rhombohedral RuV2CoO6 (No. 146), +2% isotropic strain within the (0001) plane; r2SCAN (remark: doubtful: the run may have ended in a false, metastable or unconverged electronic or spin state); cell volume per atom: 9.8 Å³/atom
rhombohedral SbAlPAs (No. 160); PBE; cell volume per atom: 28.4 Å³/atom
TaRuIrCo (Pmmm); LDA; cell volume per atom: 13.4 Å³/atom
monoclinic Sn3ZrS6Te2 (No. 8), +2.4% isotropic strain within the (001) plane; PET-OMAD-S (machine-learned potential); cell volume per atom: 26.4 Å³/atom
omega-phase Nb; GFN1-xTB (tight binding); cell volume per atom: 19.8 Å³/atom; vs observed: Nb (Im-3m): volume 18.56 Å³/atom (diffraction)
Si2CGe (Pmn21); PBEsol; cell volume per atom: 14.7 Å³/atom
Cu3In2AlO6 (C2/m); optB88-vdW; cell volume per atom: 13.0 Å³/atom
monoclinic Sn2STe (No. 8); PBE; cell volume per atom: 29.5 Å³/atom
rhombohedral SnZnO3 (No. 155), R32 starting configuration; PBEsol; cell volume per atom: 11.4 Å³/atom
monoclinic ZrNiLi2O4 (No. 12), -2.4% [010] uniaxial strain; PW91; cell volume per atom: 9.9 Å³/atom
tetragonal WMoO5 (No. 107); PET-OMat-S (machine-learned potential); cell volume per atom: 18.7 Å³/atom
orthorhombic NiPd2CoFe2 (No. 38), -1.5% [010] uniaxial strain; PBE; cell volume per atom: 12.8 Å³/atom